DFT results

HSE12s run on KTlPb2Br6 (R3), Te_Br center (site 1 of 2), 1 in 18 finished: calculated widest DOS gap near the Fermi level E_F = 1.825 eV, calculated HOMO-LUMO gap = 0.919 eV, net spin magnetic moment per cell = 1 μB, maximum spin magnetic moment on a single atom = 0.542 μB
r²SCAN0 run on NbVO5 (Pnma) finished: calculated widest DOS gap near the Fermi level E_F = 4.299 eV, calculated HOMO-LUMO gap = 4.299 eV
r²SCAN run on BaHOCl (Pnma), neutral V_Cl center, 32-atom cell finished: calculated widest DOS gap near the Fermi level E_F = 3.944 eV, calculated HOMO-LUMO gap = 0.814 eV
LDA run on KCuS (Pnma), I_S center, 1 in 8 (remark: doubtful: the moment doesn't fit the electron count, so bands are partly filled on this k-mesh) finished: calculated widest DOS gap near the Fermi level E_F = 1.032 eV, calculated HOMO-LUMO gap = 0.000 eV
GW (G0W0 from r²SCAN) run on ordered Cs0.6Li0.4Br (Cm), S_Br center (3-fold site), 1 in 15 (remark: doubtful) finished: calculated widest DOS gap near the Fermi level E_F = 3.080 eV
HSE run on Hf2ZrS4Se2, neutral Hf vacancy (site 2 of 2) in a sheet, 36-atom cell (remark: doubtful: a hybrid seldom loses a moment, so this one has probably kept a false state from its start) finished: calculated widest DOS gap near the Fermi level E_F = 1.153 eV, net spin magnetic moment per cell = 0.000 μB, maximum spin magnetic moment on a single atom = 0.295 μB
HSE run on Ga2Al5N7 (Imm2), As_N center (site 1 of 4), 7.14% As finished: calculated widest DOS gap near the Fermi level E_F = 2.365 eV, calculated HOMO-LUMO gap = 2.365 eV
HSE06+D3(BJ) run on ordered In0.75Ga0.25Te0.5Se0.5 (R3m) finished: calculated widest DOS gap near the Fermi level E_F = 0.545 eV, calculated HOMO-LUMO gap = 0.545 eV
B3PW91 run on CuAsSe2 (Pnma), Mn_Cu center, 6.25% Mn (remark: doubtful) finished: calculated widest DOS gap near the Fermi level E_F = 0.417 eV
HISS run on AgCuAsO4 (I-4), Cd_Ag center, 1 in 4 (remark: doubtful: the cell isn't fully relaxed) finished: calculated widest DOS gap near the Fermi level E_F = 2.536 eV, calculated HOMO-LUMO gap = 0.049 eV, net spin magnetic moment per cell = 3 μB, maximum spin magnetic moment on a single atom = 0.816 μB
DD-RSH-CAM run on K2PtCl6-type K2SiH6, O_H center, 1 in 24 finished: calculated widest DOS gap near the Fermi level E_F = 3.002 eV, calculated HOMO-LUMO gap = 1.328 eV, net spin magnetic moment per cell = 1 μB, maximum spin magnetic moment on a single atom = 0.129 μB
HSE run on Ba2LuBiO6 (R-3), Sn substituting for Bi, 1 in 4 finished: calculated widest DOS gap near the Fermi level E_F = 3.029 eV, calculated HOMO-LUMO gap = 0.000 eV, net spin magnetic moment per cell = 1 μB, maximum spin magnetic moment on a single atom = 0.114 μB
r²SCAN+D3(BJ)-ATM run on ordered Hg0.5Zn0.5Te (P2), Li_Zn center (site 2 of 2), 1 in 6 finished: calculated widest DOS gap near the Fermi level E_F = 0.783 eV, calculated HOMO-LUMO gap = 0.000 eV
B1WC run on skutterudite IrAs3, Sb_As center, 1 in 24 finished: calculated widest DOS gap near the Fermi level E_F = 0.809 eV, calculated HOMO-LUMO gap = 0.809 eV
r²SCAN+D3(BJ) run on GaS (R-3m), Ti substituting for Ga, 12.5% Ti finished: calculated widest DOS gap near the Fermi level E_F = 0.736 eV, calculated HOMO-LUMO gap = 0.000 eV; vs experimental value: GaS (3-layer polytype, R-3m): band gap = 2.55 eV (film, room-temperature photoluminescence)
r²SCANh run on ordered Mg0.375Cd0.375Zn0.25S (P-4), Be_Mg center (site 1 of 2), 1 in 6 finished: calculated widest DOS gap near the Fermi level E_F = 3.265 eV, calculated HOMO-LUMO gap = 3.265 eV